Computed values

layered-hexagonal AlN with zero layer buckling imposed, in-plane cell vectors of the wurtzite phase's (0001) plane scaled by +1% biaxial strain by r2SCAN+rVV10 (remark: not checked against measurements) => a 3.135 Å, c-axis lattice parameter 4.338 Å
sphalerite-type Zn$_{0.67}$Mg$_{0.33}$O with Ga occupying 12.5% of the cation sublattice and compensating vacancies occupying 6.25% of it, fully relaxed Zn$_{23}$Mg$_{16}$Ga$_6$O$_{48}$ supercell, one special quasi-random structure by r2SCAN+rVV10 (remark: not checked against measurements) => a 4.537 Å
wurtzite AlN with Ca on 16.7% of the cation sites and Ti on 16.7% of the cation sites, (0001) film at -1% biaxial strain, one quasi-random Al32Ca8Ti8N48 cell by r2SCAN+rVV10 (remark: not checked against measurements) => a 3.217 Å, c-axis lattice parameter 5.145 Å
polar orthorhombic (Pca21) Hf$_{0.5}$Zr$_{0.5}$O$_2$ with Y on 6.25% of the cation sites and compensating vacancies on 1.56% of the O sites, (111) epitaxial film, -1% biaxial strain, alloy modeled by one Hf$_{15}$Zr$_{15}$Y$_2$O$_{63}$ SQS by r2SCAN (remark: not checked against measurements) => a 5.248 Å, lattice parameter b 5.052 Å, c-axis lattice parameter 5.099 Å
zinc blende AlN with Ca on 25% of the cation sites and Ta on 12.5% of the cation sites, stress-free, one quasi-random Al30Ca12Ta6N48 cell by r2SCAN (remark: not checked against measurements) => a 4.632 Å
La-doped wurtzite Al$_{0.67}$Sc$_{0.33}$N with La on 8.33% of cation sites, (0001) epitaxial film, +2% biaxial strain, alloy modeled by one Al$_{28}$Sc$_{16}$La$_4$N$_{48}$ SQS by LDA (remark: not checked against measurements) => a 3.374 Å, c-axis lattice parameter 4.887 Å
Ruddlesden-Popper Sr2TiO4, (001) film clamped to the lattice of SrMoO3, space group Fmm2, the ideal Ruddlesden-Popper cell's axes a ≤ b by r2SCAN+rVV10 (remark: not checked against measurements) => lattice constant a 3.961 Å, b 3.961 Å, c-axis lattice constant 12.380 Å, volume per f.u. 97.12 Å³, mean octahedron–anion–octahedron bond angle 178.8 degrees
Al-doped rutile TiO$_2$ with 2 Al replacing Ti and 1 O vacancy per 16 formula units, lowest-energy configuration found, (101) film under +1% biaxial strain, space group P1, ideal rutile axes by LDA (remark: not checked against measurements; the rutile cell can't hold a distortion that may lower it; for one orientation of the dopants) => lattice constant a 4.560 Å, b 4.582 Å, c-axis lattice constant 2.905 Å, volume per f.u. 30.34 Å³, maximum deviation of the cell angles from 90° 1.1 degrees
(Ca, O)-codoped zb-AlN (Ca on 4.17% of cation sites, O on 4.17% of anion sites), fully relaxed Al$_{46}$Ca$_2$N$_{46}$O$_2$ supercell, one special quasi-random structure by r2SCAN+rVV10 (remark: not checked against measurements) => a 4.395 Å
polar orthorhombic (Pca21) ZrO$_2$ with Sb on 6.25% of the cation sites and compensating vacancies on 1.56% of the O sites, fully relaxed Zr$_{30}$Sb$_2$O$_{63}$ supercell, one special quasi-random structure by LDA (remark: not checked against measurements) => a 5.236 Å, lattice parameter b 5.025 Å, c-axis lattice parameter 5.049 Å
polar Pca2₁ ZrO$_2$ with cation-site fractions of 6.25% Lu and 6.25% Nb, fully relaxed Zr$_{28}$Lu$_2$Nb$_2$O$_{64}$ supercell, one special quasi-random structure by r2SCAN+rVV10 (remark: not checked against measurements) => a 5.270 Å, lattice parameter b 5.060 Å, c-axis lattice parameter 5.084 Å
Hf$_{0.5}$Zr$_{0.5}$O$_2$ in the polar orthorhombic Pca2_1 structure with La replacing 6.25% and Sc replacing 6.25% of the cations, charge-balanced by vacancies on 3.12% of the O sites, fully relaxed Hf$_{14}$Zr$_{14}$La$_2$Sc$_2$O$_{62}$ supercell, one special quasi-random structure by HSE06 (remark: not checked against measurements; the polar phase is strongly distorted) => a 5.248 Å, lattice parameter b 5.085 Å, c-axis lattice parameter 5.132 Å
HfO$_2$:Ce (Pca2₁, Ce on 18.8% of cation sites), fully relaxed Hf$_{26}$Ce$_6$O$_{64}$ supercell, one special quasi-random structure by r2SCAN => a 5.305 Å, lattice parameter b 5.121 Å, c-axis lattice parameter 5.146 Å
hexagonal Re$_3$N (P$\bar{6}$m2, #187) by r2SCAN => lattice constant a 2.8126 Å, c-axis lattice parameter 7.1315 Å [experiment: a = 2.811, c = 7.154 Å]
wurtzite AlN with Li on 8.33% of the cation sites and Si on 16.7% of the cation sites, stress-free, one quasi-random Al36Si8Li4N48 cell by r2SCAN+rVV10 (remark: not checked against measurements) => a 3.082 Å, c-axis lattice parameter 4.947 Å
h-BN-like AlN with 33.3% Sc substitution on the cation sublattice, layers constrained to be planar, in-plane cell vectors of the wurtzite phase's (0001) plane scaled by -1% biaxial strain, one special quasi-random Al$_{32}$Sc$_{16}$N$_{48}$ cell by r2SCAN (remark: not checked against measurements) => a 3.231 Å, c-axis lattice parameter 4.552 Å
In-doped wurtzite AlN with In on 33.3% of cation sites, (0001) epitaxial film, +1% biaxial strain, alloy modeled by one Al$_{32}$In$_{16}$N$_{48}$ SQS by r2SCAN+rVV10 (remark: not checked against measurements) => a 3.274 Å, c-axis lattice parameter 5.192 Å
h-BN-like AlN with 8.33% Sc substitution on the cation sublattice, layers constrained to be planar, in-plane cell vectors of the wurtzite phase's (0001) plane scaled by +1% biaxial strain, one special quasi-random Al$_{44}$Sc$_4$N$_{48}$ cell by LDA (remark: not checked against measurements) => a 3.157 Å, c-axis lattice parameter 4.316 Å
Hf$_{0.5}$Zr$_{0.5}$O$_2$ in the polar orthorhombic Pca2_1 structure with Gd replacing 6.25% and Sc replacing 6.25% of the cations, charge-balanced by vacancies on 3.12% of the O sites, fully relaxed Hf$_{14}$Zr$_{14}$Gd$_2$Sc$_2$O$_{62}$ supercell, one special quasi-random structure by r2SCAN (remark: not checked against measurements; the polar phase is strongly distorted) => a 5.236 Å, lattice parameter b 5.085 Å, c-axis lattice parameter 5.123 Å
polar orthorhombic (Pca21) HfO$_2$ with Sc on 6.25% of the cation sites and compensating vacancies on 1.56% of the O sites, (111) epitaxial film, +2% biaxial strain, alloy modeled by one Hf$_{30}$Sc$_2$O$_{63}$ SQS by r2SCAN+rVV10 (remark: not checked against measurements) => a 5.269 Å, lattice parameter b 5.056 Å, c-axis lattice parameter 5.094 Å
tetragonal Sn$_2$GaNb$_5$ (I4/mcm, #140) by r2SCAN => lattice constant a 10.674 Å, c-axis lattice parameter 5.158 Å [experiment: a = 10.586, c = 5.177 Å]
B1-phase AlN with Ca occupying 16.7% and Ta occupying 8.33% of cation sites, fully relaxed Al$_{36}$Ca$_8$Ta$_4$N$_{48}$ supercell, one special quasi-random structure by LDA (remark: not checked against measurements) => a 4.208 Å
hexagonal tantalum(III) nitride (P$\bar{6}$2m, #189) by r2SCAN => lattice constant a 5.209 Å, c-axis lattice parameter 2.912 Å [experiment: a = 5.191, c = 2.906 Å (ε, hexagonal)]
h-BN-like Ga$_{0.75}$Sc$_{0.25}$N with 16.7% La substitution on the cation sublattice, layers constrained to be planar, fully relaxed Ga$_{28}$Sc$_{12}$La$_8$N$_{48}$ supercell, one special quasi-random structure by r2SCAN (remark: not checked against measurements) => a 3.560 Å, c-axis lattice parameter 4.862 Å
rock salt GaN with Hf on 6.25% of the cation sites and compensating vacancies on 2.08% of the cation sites, stress-free, one quasi-random Ga44Hf3N48 cell by r2SCAN (remark: not checked against measurements) => a 4.248 Å
rutile TiO2 with 2 Al for Ti and 1 O vacancy in 8 formula units, lowest arrangement found, (101) film at 0% biaxial strain, space group Cm, the ideal rutile cell's axes by PBEsol (remark: not checked against measurements) => lattice constant a 4.549 Å, b 4.549 Å, c-axis lattice constant 2.948 Å, volume per f.u. 30.48 Å³, maximum deviation of the cell angles from 90° 1.9 degrees
9R Li (R-3m) by RPBE => a-axis length of the hexagonal cell 3.099 Å, c (hexagonal axes) 22.781 Å
AlN, layered hexagonal, buckling suppressed by constraint, cation-site dopants Mg (16.7%) and Ta (8.33%), in-plane cell vectors of the wurtzite phase's (0001) plane scaled by 0% biaxial strain, one special quasi-random Al$_{36}$Mg$_8$Ta$_4$N$_{48}$ cell by LDA (remark: not checked against measurements) => a 3.163 Å, c-axis lattice parameter 4.377 Å
orthorhombic RhLa (Cmcm, #63), cell edges ordered a < c < b by RPBE => lattice constant a 4.031 Å, b 11.552 Å, c-axis lattice parameter 4.235 Å
tetragonal barium metatitanate (P4mm, #99), tetragonal perovskite structure by RPBE (remark: in r2SCAN the structure is unstable, or nearly so, even before it's strained) => lattice constant a 3.987 Å, c-axis lattice parameter 4.439 Å
anatase TiO$_2$:Ge (7 Ge_Ti per 8 f.u.), single stress-free SQS cell, P$\bar{4}$2m, axes as in undistorted anatase, a ≤ b by PBEsol (remark: not checked against measurements) => lattice constant a 3.722 Å, b 3.722 Å, c-axis lattice constant 9.208 Å, volume per f.u. 31.89 Å³
sphalerite-type Al$_{0.75}$Sc$_{0.25}$N with Hf occupying 18.8% of the cation sublattice and compensating vacancies occupying 6.25% of it, fully relaxed Al$_{24}$Sc$_{12}$Hf$_9$N$_{48}$ supercell, one special quasi-random structure by r2SCAN (remark: not checked against measurements) => a 4.610 Å